{"formula": "Ru2TaSn", "sg": "Fm-3m", "xc": "DFT (PBE)", "largest atomic moment [μB]": 0.24, "magnetisation [T]": 0.09, "size of the spin polarisation at Fermi level [%]": 28, "lead of parallel spins over the best other order [meV per magnetic atom]": 0.0}
{"formula": "cubic caesium lithium molybdate", "xc": "r²SCANh", "formation energy [eV/atom]": -2.30}
{"formula": "Y2FeNi6", "sg": "R-3m", "xc": "r2SCAN meta-GGA", "volume [Å³/atom]": 14.1}
{"formula": "EuMg3SiN4", "sg": "I41/a", "xc": "r2SCAN meta-GGA", "density [g/cm³]": 4.59, "energy above competing phases [meV/atom]": -10, "cohesive energy [eV/atom]": 4.64}
{"formula": "cotunnite-type zirconium(IV) oxide", "sg": "Pnma", "experiment": "ZrO2 (P21/c): volume 11.72 Å³/atom (diffraction)", "xc": "HSE06 hybrid DFT", "volume [Å³/atom]": 10.0}
{"formula": "K2NaLi(O2)2", "sg": "C2", "xc": "r2SCAN meta-GGA", "calculated least direct gap [eV]": 2.41}
{"formula": "NbW3O8", "sg": "P1", "xc": "r2SCAN meta-GGA", "remark": "the magnetic order is undecided", "largest atomic moment [μB]": 0.16, "magnetisation [T]": 0.00, "size of the spin polarisation at Fermi level [%]": 0.0, "lead of parallel spins over the best other order [meV per magnetic atom]": -3}
{"formula": "OsIr2Al2Si4", "sg": "C2/m", "case": "without spin polarization", "xc": "r2SCAN meta-GGA", "volume [Å³/atom]": 14.5}
{"formula": "Na3U2Sb3", "sg": "P63/mcm", "xc": "DFT (PBE)", "density [g/cm³]": 6.55, "energy above competing phases [meV/atom]": 76, "cohesive energy [eV/atom]": 3.25, "states at Fermi level [per eV per atom]": 1.20}
{"formula": "ScCrO3", "sg": "R3c", "xc": "r2SCAN meta-GGA", "net magnetic moment [μB/atom]": 0.00}
{"formula": "NaRhTl2", "sg": "Cmcm", "xc": "r2SCAN meta-GGA", "volume [Å³/atom]": 22.8}
{"formula": "NaCu2GeO4", "sg": "I-42m", "xc": "r2SCAN meta-GGA", "shear modulus [GPa]": 43, "Young's modulus [GPa]": 114}
{"formula": "KFeCoAs2", "sg": "I-4m2", "case": "double counting: fixed, kelvin: 600", "xc": "PBEsol+DMFT at 600 K with a fixed double counting, paramagnetic", "paramagnet's gap by DMFT [eV]": 0.0, "mass enhancement by DMFT": 1.6, "electronic heat capacity coefficient γ by DMFT, per formula unit [mJ/(mol K²)]": 10.1, "paramagnet's largest lasting local moment along one axis by DMFT [μB]": 0.7, "largest instantaneous local moment along one axis by DMFT [μB]": 1.97}
{"formula": "Rb5OI2Br", "sg": "P4/mmm", "xc": "r²SCAN+rVV10", "net magnetic moment [μB/atom]": 0.00}
{"formula": "Lu6NiIn2", "sg": "Immm", "case": "without spin polarization", "xc": "r2SCAN meta-GGA", "calculated band gap [eV]": 0.00}
{"formula": "Cs2TiSiO5", "sg": "C2/m", "xc": "r2SCAN meta-GGA", "net magnetic moment [μB/atom]": 0.00}
{"formula": "La2Os2I", "sg": "P63/mmc", "xc": "r²SCAN+rVV10", "net magnetic moment [μB/atom]": 0.17}
{"formula": "NiFeO(AsO4)", "sg": "P4122", "xc": "r²SCAN+U", "volume [Å³/atom]": 11.8}
{"formula": "SrPbZr2S6", "sg": "Pmc21", "xc": "r2SCAN meta-GGA", "volume [Å³/atom]": 23.6}
{"formula": "SrNi2", "sg": "P63/mmc", "xc": "r2SCAN meta-GGA", "formation energy [eV/atom]": 0.12}
{"formula": "CsI", "sg": "Cmcm", "experiment": "CsI (B2 (CsCl-type), Pm-3m): band gap 6.3 eV", "xc": "HSE06 hybrid DFT", "calculated band gap [eV]": 4.72}
{"formula": "NaAgSe", "sg": "P4/nmm", "xc": "HSEsol", "formation energy [eV/atom]": -0.73}
{"formula": "Li5Ni13O18", "sg": "C2/m", "xc": "r²SCAN+U", "formation energy [eV/atom]": -1.37}
{"formula": "Cs2BaS2", "sg": "Ibam", "xc": "r²SCAN+rVV10", "density [g/cm³]": 3.62, "energy above competing phases [meV/atom]": 147, "cohesive energy [eV/atom]": 3.59}